DFT results

crystal, symmetry, case, lab value, theory, remark, result
Cd₂HgCl₆, Immm, -, -, DFT-LDA, -, mass density 4.978 g cm⁻³; average nearest-neighbor distance ⟨d_NN⟩ 2.526 Å; lattice parameter a 5.709 Å; b lattice parameter 6.613 Å; c-axis length 11.28 Å; average distance from the Cl site to its 10 nearest neighbors 3.191 Å
ZrSnH₄, R3̄m, -, -, DFT (PBE), -, heat of formation -0.05 eV/atom
PtNiGeSi, Pmc2₁, biaxially strained by +0.5% in the (001) plane, -, DFT (PBEsol), -, lattice parameter a 3.534 Å; b lattice parameter 5.924 Å; c-axis length 5.388 Å; mass density 10.44 g cm⁻³; average nearest-neighbor distance ⟨d_NN⟩ 2.346 Å; minimum distance from Si to its nearest neighbors 2.335 Å
ordered HgTe₀.₅S₀.₅, R3̄m, -, -, DFT-LDA, -, heat of formation -0.22 eV/atom
ordered GaAs₀.₅P₀.₅, Cm, +2% uniaxial deformation along [001], -, DFT (PBEsol), -, longest P bond length in the first coordination shell 2.401 Å; mean transverse strain ε_trans -0.311 %
mercuric sulfide (HgS), P6₃mc, biaxially strained by +2.25% in the (0001) plane, unstrained HgS (F-43m): volume = 25.05 Å³/atom (diffraction), r2SCAN meta-GGA, -, volume per atom 26.9 Å^3/atom
Ge2SeS, Pmc21, -1.2% biaxial strain in the (001) plane, -, rev-vdW-DF2, -, "E_strain 2.178 meV atom⁻¹; average in-plane normal stress (+ tensile, − compressive) -1.302 GPa"
La3GeN3O2, Fmm2, -, -, DFT (PBEsol), -, orientationally averaged effective hole mass (harmonic average) 1.099 m₀
ordered Sn₀.₂₅Ge₀.₂₅Si₀.₅O₂, Pm, biaxially strained by -1% in the (001) plane, -, DFT (PBEsol), -, longest O bond length in the first coordination shell 2.088 Å; strain perpendicular to the (001) plane 1.070 %
ordered Hf₀.₂₅Zr₀.₇₅O₂, P4̄m2, +2.4% uniaxial deformation along [001], -, PET-OMat-S (machine-learned potential), -, E_strain 4.674 meV atom⁻¹; uniaxial stress σ (positive in tension) 5.199 GPa
ordered W₀.₅Mo₀.₅S₂, -, "atomically thin sheet, in-plane uniaxial ε = +3%, ⊥ shortest lattice translation", -, DFT (PBEsol), -, calculated bandgap 1.65 eV
Cs₂MnTe₂, Ibam, -, -, PBEsol+U, -, net magnetic moment μ 1.00 μB per atom
LN (LiNbO₃), C2/m, -, "LiNbO3 (R3c): optical gap = 3.8 eV (single crystal, onset of fundamental absorption, approximate)", PBE0@PBE, -, calculated bandgap 6.35 eV
Pt₃Ni₃Si₂, Pmmm, -, -, DFT (PBE), -, volume per atom 12.9 Å^3/atom
InBeN, P2₁/c, -, -, DFT (PBEsol), -, mass density 5.801 g cm⁻³; average nearest-neighbor distance ⟨d_NN⟩ 1.877 Å; lattice parameter a 6.090 Å; b lattice parameter 5.032 Å; c-axis length 5.869 Å; β angle of the conventional unit cell 118.6 °
BaSr₂Ta₃O₉, Cmmm, -, -, DFT (PBE), -, heat of formation -2.88 eV/atom
PdPt, R-3m, on the lattice of PdNi, -, DFT-LDA, -, ⟨v_F⟩ 4.718 10⁵ m/s
Ba₂CoS₂Br₂, I4/mmm, spins antiparallel between neighbouring (110) planes, -, DFT (PBE), -, volume per atom 28.1 Å^3/atom
TiWPS, P6̄m2, -, -, PET-OMat-S (machine-learned potential), without LO-TO splitting, top zone-centre optical mode 387 cm^-1
Ba2SrTi3O9, Cmmm, -, -, rigid-ion Morse (force field), -, B_0 164 GPa
Nb₃TiN₄, P6̄m2, -, -, DFT (PBE), -, mass density 7.449 g cm⁻³; average nearest-neighbor distance ⟨d_NN⟩ 2.207 Å; lattice parameter a 2.948 Å; c-axis length 11.33 Å; average distance from the Ti site to its 6 nearest neighbors 2.188 Å
ordered Hf₀.₅Zr₀.₅O₂, I4₁/a, -, -, r2SCAN meta-GGA, -, lattice parameter a 5.066 Å; c-axis length 10.40 Å; mass density 8.302 g cm⁻³; average nearest-neighbor distance ⟨d_NN⟩ 2.052 Å; shortest distance between zirconium and a neighbouring atom 2.082 Å
ordered Si₀.₅Ge₀.₅, P6̄m2, "(101̄0) in-plane biaxial strain of -1.5%, no out-of-plane cell relaxation", "Si0.5Ge0.5 (diamond-type random alloy, Fd-3m): highest zone-centre phonon = 490 cm⁻¹ (film, 300 K, Raman scattering)", PET-OMat-S (machine-learned potential), without LO-TO splitting, top zone-centre optical mode 467 cm^-1
PtNiSi₂, Pmn2₁, biaxially strained by -1.6% in the (100) plane, -, MACE-MPA-0 (machine-learned potential), -, "E_strain 4.014 meV atom⁻¹; average in-plane normal stress (+ tensile, − compressive) -2.922 GPa"